| Crystal | Space group | Case | Theory | Remark | Highest optical phonon frequency at Γ [cm⁻¹] | experimental value |
|---|---|---|---|---|---|---|
| SrCaF4 | No. 166 | ε_biax = -1.5% in the (0001) plane | PET-OMAD-S (machine-learned potential) | without LO-TO splitting | 313 | - |
| Sb2Te3 | No. 166 | ε_biax = +2% in the (0001) plane | PBE+D3(BJ) | without LO-TO splitting | 160 | unstrained Sb2Te3 (rhombohedral, R-3m): highest zone-centre phonon = 165 cm⁻¹ (Raman spectroscopy) |
| Ge5Si | P3m1 | - | Tersoff (force field) | without LO-TO splitting | 425 | - |
| TiS2 | No. 164 | ε_biax = +1.5% in the (0001) plane | GFN1-xTB (tight binding) | doubtful: it relaxed to a cell whose proportions differ from the given one's by over 8%; without LO-TO splitting | 307 | - |